Task: estimate the r2SCAN+D4 result for CuCrO2 (R-3m) (remark: with HSE06's ε∞).
Answer: ω_max(Γ) with LO-TO splitting 778 cm⁻¹

Q: What does vdW-DF-cx give for FeB-type PtY?
A: The a-axis length is 6.944 Å, the unit-cell parameter b is 4.481 Å and the length of lattice vector c is 5.528 Å.

Task: estimate the DFT-PBEsol result for antimony pentoxide (C2/c, No. 15).
Answer: atomic volume 11.7 Å3/atom
Experimentally, Sb2O5 (C2/c) has a volume of 11.37 Å³/atom (diffraction).

Q: What does DFT-r2SCAN give for Cu₄O₃ (I4₁/amd, No. 141)?
A: The E_coh is 4.09 eV per atom.

Q: What does RPBE give for IrNb₃ (Pm3̄n, No. 223)?
A: The net spin moment is 0.00 μB per atom.

Q: What does r2SCAN+D4 give for Ge₂MnNa₂Se₆ (I4/mcm, No. 140) (remark: in its own antiferromagnetic order)?
A: The net spin moment is 0.00 μB per atom.

Task: estimate the vdW-DF-cx result for CdCl2-type cobalt chloride.
Answer: E_form -0.68 eV per atom
When CoCl2 (R-3m) is measured, the formation enthalpy is -312.5 kJ/mol (hexagonal, 298 K).

Task: estimate the MS2 result for LaPdBi (F-43m).
Answer: E_form -1.01 eV per atom

Q: What does HSE06+D3 give for B2 ScPt (Pm-3m)?
A: The E_form is -1.37 eV per atom.
Experimentally, ScPt (Pm-3m) has a formation enthalpy of -209.6 kJ/mol.

Task: estimate the vdW-DF3-opt2 result for Ba3Bi2TeO9 (P-3c1).
Answer: E_form -2.12 eV per atom

Task: estimate the AM05 result for perovskite samarium chromite (remark: 4f moments left out).
Answer: site-resolved spin magnetic moment of Cr 2.18 Bohr magnetons

Q: What does CAM-B3LYP give for Cd₃Cs₂Te₄ (Ibam, No. 72) (r2SCAN+rVV10 optimized structure)?
A: The calculated Eg is 4.91 eV.
In the lab, it shows a band gap of 2.45 eV (direct).

Task: estimate the SCAN result for CdI2-type vanadium(II) chloride.
Answer: atomic volume 22.1 Å3/atom

Q: What does DFT-HSE06 give for face-centered cubic lead?
A: The atomic volume is 30.9 Å3/atom.
When it is measured, the volume is 30.32 Å³/atom (diffraction).

Q: What does B3LYP give for Ba₃Ho₂P₄S₁₆ (Pbcn, No. 60) (using the r²SCAN-relaxed structure) (remark: 4f levels left out)?
A: The calculated Eg is 3.80 eV.

Q: What does B3LYP give for jalpaite Ag₃CuS₂ (using the r²SCAN-relaxed structure)?
A: The calculated Eg is 1.28 eV.
When it is measured, the band gap is 1.05 eV (jalpaite, 298 K, direct).

Task: estimate the r2SCAN+rVV10, corrected for spin-orbit coupling result for Bi₃CsSe₅ (Pnma, No. 62).
Answer: calculated smallest direct gap 0.80 eV

Task: estimate the DFT-HSE06 result for YAG garnet.
Answer: static relative permittivity 11.2
In experiments on Y3Al5O12 (Ia-3d), the static permittivity is 10.6 (300 K, whispering-gallery modes).

Q: What does DFT-r2SCAN give for rutile magnesium fluoride (P4₂/mnm, No. 136)?
A: The ω_max(Γ) with LO-TO splitting is 628 cm⁻¹.

Task: estimate the r2SCANh result for full-Heusler Ru₂SiV.
Answer: a-axis length 5.890 Å

Q: What does r2SCAN+D4 give for vysotskite (palladium sulfide) (P4₂/m, No. 84)?
A: The a-axis length is 6.508 Å and the length of lattice vector c is 6.610 Å.
In the lab, it shows a = 6.43, c = 6.63 Å (tetragonal).

Task: estimate the DFT-PBEsol result for α′-NaO₅V₂ (geometry optimized at the r²SCAN+U level) (remark: on the structure from r²SCAN+U, of the electrons alone, at long wavelengths).
Answer: refractive index 2.78 and double refraction 1.28

Task: estimate the optB88-vdW result for L12-ordered Fe₃Pt.
Answer: E_form -0.06 eV per atom

Q: What does LAK give for AgBr₆Cs₂Tl (Fm3̄m, No. 225)?
A: The E_form is -1.21 eV per atom.

Q: What does r2SCAN+U with independent particles and HSE06's gap, where absorption reaches 1 per μm give for inverse spinel nickel ferrite (Imma, No. 74) (geometry optimized at the r²SCAN+U level) (remark: by direct transitions alone, 0.56 eV above the indirect gap)?
A: The calculated optical bandgap (Eg^opt) is 3.16 eV.

Task: estimate the r2SCAN+D4 result for B2 IrSc.
Answer: net spin moment 0.00 μB per atom

Q: What does BLYP give for olivine lithium manganese phosphate?
A: The E_form is -2.17 eV per atom.

Task: estimate the revPBE+D3 result for orthorhombic strontium plumbate (Pnma, No. 62).
Answer: E_form -1.75 eV per atom
In experiments on it, the formation enthalpy is -949.4 kJ/mol (powder, 298.15 K, isoperibol solution calorimetry in 6M HCl).

Q: What does optB88-vdW give for tetragonal bismuth oxychloride?
A: The calculated smallest direct gap is 2.97 eV.
In the lab, BiOCl (P4/nmm) shows a smallest direct gap of 3.5 eV (298 K, optical absorption).

Task: estimate the DFT-PBE result for perovskite potassium cobalt fluoride.
Answer: static relative permittivity 9.1
Experimentally, it has a static permittivity of 7.04 (capacitance at 100 kHz).

Q: What does LAK give for B20 chromium monosilicide?
A: The atomic volume is 12.7 Å3/atom.
Experiment gives it a volume of 12.33 Å³/atom (diffraction).

Task: estimate the DFT-PBE result for BaSn₅ (P6/mmm, No. 191).
Answer: a-axis length 5.439 Å and length of lattice vector c 7.212 Å
As measured, it has a = 5.368, c = 7.097 Å (hexagonal, AlB2-derived variant, 300 K, powder x-ray diffraction with Si internal standard).